When Cs4RuPtF12 (P-3m1) is calculated with HSE06+D3(BJ), the computed electronic band gap is 0.00 eV.
We ran HSE06@PBE on CuPt-ordered Ga2PAs (R3m) (at 1 GPa) and found that its computed electronic band gap is 1.59 eV. Measurements on Ga2PAs (alloy, F-43m) at ambient pressure find a band gap of 2.0 eV (300 K).
When fluorite-type germanium dioxide is calculated with r²SCAN+D3(BJ), the computed electronic band gap is 0.00 eV. When GeO2 (amorphous) is measured, the optical gap is 5.6 eV (absorption edge, fused glass).
We ran PBE0@PBE on alpha-GeTe (R3m) and found that its computed electronic band gap is 1.15 eV. In experiments on GeTe (R3m), the band gap is 0.6 eV (distorted rock salt).
When CdZn2In2O6 (R3m) (-1.6% (11-20) biaxial strain) is calculated with DFT-PBEsol, the computed electronic band gap is 0.38 eV.
When BaSrCd4Sb4 (P2/m) is calculated with DFT-PBE, the computed electronic band gap is 0.00 eV.
When CdPbO2 (P4mm) (lattice parameters set to MgPbO2 values) is calculated with PBE0@PBE, the computed electronic band gap is 1.99 eV.
We ran r²SCANh on vacancy-ordered double perovskite cesium tellurium chloride and found that its computed electronic band gap is 3.43 eV. When it is measured, the optical gap is 3.15 eV (powder, 300 K, UV-vis absorption).
When titanium orthosilicate (Cmmm) is calculated with DFT-PBEsol, the computed electronic band gap is 0.99 eV.
We ran HSE06@PBE on K2Zn6O7 (P42/mnm) (-0.8% biaxial strain in the (001) plane) and found that its computed electronic band gap is 2.60 eV.
When RhAuPb4 (I422) (+1.6% axial strain in the [110] direction) is calculated with DFT-r2SCAN, the computed electronic band gap is 0.00 eV.
We ran DFT-HSE06 on InGaPAs (Cm) and found that its computed electronic band gap is 1.23 eV.